First-principles data

With PET-OMat-S+D3(BJ) (machine-learned potential), we obtain for t-Te (1.5 GPa) a volume of 31.0 Å³/atom. When Te (P3221) at ambient pressure is measured, the volume is 33.77 Å³/atom (diffraction).
Calculations on CsBe2BO3F2 (R32) with PBEsol yield a volume of 13.5 Å³/atom. Measurements on CsBe2BO3F2 (R32) find a volume of 13.58 Å³/atom (293 K, diffraction).
With SevenNet-l3i5 (machine-learned potential), we obtain for hexagonal Gd2O3 (P-3m1) (-0.5% biaxial strain in the (0001) plane) a volume of 14.4 Å³/atom. When unstrained Gd2O3 (Ia-3) is measured, the volume is 15.70 Å³/atom (diffraction).
With PBE+D3(BJ), we obtain for 2H β-GaSe a volume of 24.7 Å³/atom. When GaSe (P63/mmc) is measured, the volume is 24.24 Å³/atom (diffraction).